Simulation summary

Compound & Symmetry & Case & Theory & Remark & Result & expt. \\
\hline
Al7GaP4As4 & Pmm2 & neutral P vacancy (next to 3 Al and 1 Ga), 32-atom cell, from the pure elements & SevenNet-l3i5+D3(BJ) (machine-learned potential) & - & formation energy 3.60 eV & - \\
tetragonal GeO$_2$ & - & (001) slab, 11.6 Å thick film & DFT-PBEsol & - & calculated direct gap E$_g$,dir 0.677 eV & bulk GeO2 (rutile, P42/mnm): band gap 4.68 eV \\
trigonal GeSiCSn & P3m1, #156 & (11$\bar{2}$0) slab, 7.4 Å thick film & DFT-PBE & - & electron affinity 4.31 eV & - \\
tetragonal Pd$_5$CdSe & P4/mmm, #123 & - & SCAN & - & density of states N(E) averaged over approximately E$_F$ ± 0.4 eV 0.335 states/eV per atom & - \\
triclinic Al$_3$InGa$_2$Sb$_6$ & P1, #1 & - & PET-OMAD-S (machine-learned potential) & - & Hill-averaged shear modulus G$_H$ 24.83 GPa; polycrystalline Young's modulus (Hill) 63.70 GPa; Γ-point frequency of the computational cell's topmost phonon branch 306.5 cm^-1; enthalpy of mixing ΔH$_{mix}$ from the Cc end members In$_2$GaSb$_3$ and Al$_2$GaSb$_3$ 2.412 meV per atom; Poisson's ratio from the Hill-averaged bulk and shear moduli 0.282; H$_V$ (empirical estimate) 3.750 GPa & - \\
monoclinic AlNbO$_4$ & - & (001) slab, 12.4 Å thick film & SevenNet-l3i5 (machine-learned potential) & - & specific surface energy 0.68 J m-2 & - \\
trigonal ordered MoSSe$_{0.5}$Te$_{0.5}$ & P3m1, #156 & neutral molybdenum vacancy ($\mathrm{V_{Mo}}$) (next to 6 S), 24-atom supercell, elemental reference states & DFT (LDA) & doubtful: it includes the strain energy of another functional's geometry & formation energy 6.76 eV & - \\
tetragonal Na$_3$Cl$_2$Br & I4/mmm, #139 & neutral sodium vacancy ($\mathrm{V_{Na}}$) (next to 4 Br and 2 Cl), supercell of 30 atoms & DFT (r2SCAN) & - & total spin moment per cell 1 μB; maximum site-projected spin moment 0.153 μB & - \\
tetragonal CoCu$_2$ & I4/mmm, #139 & (001) slab, 11.2 Å thick film & RPBE & - & total magnetic moment per atom 0.55 μB/atom & - \\
zinc-blende GeC & F-43m & As substituting for C, 1 in 16 & r²SCAN+D3(BJ) & doubtful: it includes the strain energy of another functional's geometry & substitution energy E$_{sub}$ 2.65 eV & - \\
trigonal AlAsO$_4$ & P3$_1$21, #152 & - & MACE-MPA-0+D3(BJ) (machine-learned potential) & - & average volume per atom 13.9 Å^3/atom & volume 13.63 Å³/atom (293 K, diffraction) \\
WO$_2$ & - & (110) surface slab, ~10 Å thick, outermost O replaced by S & DFT-PBEsol & - & vacuum work function 4.81 eV & - \\
cubic ordered GeTe$_{0.75}$S$_{0.25}$ & Pm$\bar{3}$m, #221 & - & MS2 & doubtful: the cell and its end members may not have kept one structure & enthalpy of mixing ΔH$_{mix}$ from the Fm$\bar{3}$m end members GeS and GeTe 65.77 meV per atom & - \\
Ga6As3PSb2 & P1 & - & DFT-PBE & doubtful: it includes the strain energy of another functional's geometry & enthalpy of mixing ΔH$_{mix}$ from the Imm2 end members Ga$_3$As$_2$Sb and Ga$_3$P$_2$Sb 1.554 meV per atom & - \\
rhombohedral TaW$_2$N$_3$ & R32, #155 & - & DFT (r2SCAN) & doubtful: it includes the strain energy of another functional's geometry & enthalpy of mixing ΔH$_{mix}$ from the P$\bar{6}$m2 end members WN and TaN -3.938 meV per atom & - \\
3C-SiC & F-43m & In substituting for Si, 1 in 27 & r²SCAN+D3(BJ)-ATM & - & maximum site-projected spin moment 0.088 μB & - \\
ordered GaSe$_{0.5}$S$_{0.5}$ & - & ultrathin sheet & DFT-PBEsol & doubtful & ionization energy 5.96 eV & - \\
SnGe2Si3N8 & C2 & neutral N vacancy (site 3 of 4), 28-atom cell & DFT-PBEsol & - & average outward breathing displacement of the defect's nearest neighbours -0.133 Å; maximum host-atom displacement 0.465 Å & - \\
CoCO3 & R-3c & In substituting for Co, 1 in 8 & DFT-PBE & not the ground state & total spin moment per cell 20 μB; maximum site-projected spin moment 2.453 μB & - \\
monoclinic ordered Ge$_{0.5}$Si$_{0.5}$O$_2$ & P2$_1$, #4 & (001) slab, 14.0 Å thick film & RPBE & doubtful: it includes the strain energy of another functional's geometry & specific surface energy 1.32 J m-2 & - \\
cubic Nb$_3$Sn & - & - & DFT-PBEsol & doubtful & density of states N(E) averaged over approximately E$_F$ ± 0.4 eV 1.056 states/eV per atom & - \\
monoclinic HfVSe$_4$ & C2/m, #12 & ultrathin sheet, 1L & rev-vdW-DF2 & - & mean distance to the closest neighbouring atom 2.559 Å; separation of the outermost nuclei along the surface normal 3.228 Å; lattice parameter a 3.551 Å; b 6.170 Å & - \\
monoclinic YGaAlN$_3$ & Cc, #9 & - & DFT-PBE & - & mean interatomic distance between aluminum and its 4 nearest neighbouring atoms 1.906 Å & - \\
monoclinic YScTa$_2$O$_8$ & P2, #3 & - & DFT-PBEsol & doubtful & hole eff. mass (directional harmonic avg.) 2.540 m₀ & - \\